SrGe2S5 (space group Fd-3m)
functional: an independent-particle absorption spectrum (r2SCAN+rVV10, shifted to HSE06's gap)
birefringence Δn at 589 nm: 0.000

Ga3W2Ti3H (space group P6_3/mcm)
functional: a learned potential, quasi-harmonic to first order, on a structure that the potential relaxed and DFT didn't
orientationally averaged coefficient of linear thermal expansion α at 300 K from a machine-learned interatomic potential: 11.9 ppm/K
mean linear thermal expansion coefficient from 300 to 1000 K predicted by a machine-learning potential: 13.0 ppm/K
Grüneisen parameter γ at 300 K (MLIP): 2.33
constant-volume temperature derivative of pressure at 300 K from a machine-learned force field: 6.03 MPa/K
a-axis CTE at 300 K (MLIP): 11.2 ppm/K
αb (300 K, MLIP): 11.2 ppm/K

HfOS (hafnium oxysulfide) (space group P4/nmm)
functional: r2SCAN+rVV10
conduction-band effective mass: 0.39 mₑ

MgBaSe2 (space group Cmc2_1)
functional: r2SCAN
optical permittivity ε_opt: 4.57

Zn2P2Se6 (space group P-31m)
functional: HSE06
calculated minimum direct band gap: 2.14 eV

TaLiO2 (space group P6_3/mmc)
functional: HSE06
calculated minimum direct band gap: 2.84 eV

BiAsO3 (space group P4_1)
functional: PBEsol
ΔEf: -1.3 eV atom⁻¹

La2PbSbTe2 (space group P-4m2)
functional: r2SCAN
calculated band gap Eg: 0.0 eV

Os3LaSi2 (space group P6/mmm)
functional: r2SCAN
remark: the magnetic order is undecided
maximum local moment m_max: 0.25 μB
magnetization: 0.00 T
absolute spin polarisation at the Fermi level: 0.0 %
ferromagnetic stabilization energy relative to the lowest competing magnetic order: -1 meV per magnetic atom

GaYBr (space group P-3m1)
functional: r2SCAN+rVV10, for the best-conducting or the mean polarisation
ħω at interband Im ε = 1 (best-conducting or mean polarization): 0.53 eV

YHSe (space group P-6m2), carriers: holes
functional: a thermal average over PBEsol's bands (fitted to HSE06's)
hole conductivity effective mass (HSE06 bands): 0.245 mₑ

MnCuNaS2 (space group P3m1)
functional: r2SCAN+rVV10
maximum local moment m_max: 4.02 μB
magnetization: 0.00 T
ferromagnetic stabilization energy relative to the lowest competing magnetic order: -124 meV per magnetic atom

CsPSe2 (space group C2/m)
functional: HSE06
ΔEf: -0.6 eV atom⁻¹

chalcopyrite silver aluminium telluride
functional: HSE06
calculated band gap Eg: 2.1 eV
observed: band gap 2.35 eV

Rh2AlSi (space group Fm-3m)
functional: r2SCAN
solar absorption efficiency of a flat surface: 46 %
−Re(ε)/Im(ε) at a wavelength of 532 nm: 0.00
spectral reflectance at 532 nm: 37 %
daylight transmittance at a film thickness of 10 nm: 42 %
reflectance contrast between polarisations at 532 nm: 0 points

ZrCuCsSe3 (space group Cmcm)
functional: r2SCAN
net magnetic moment μ: 0.0 μB/atom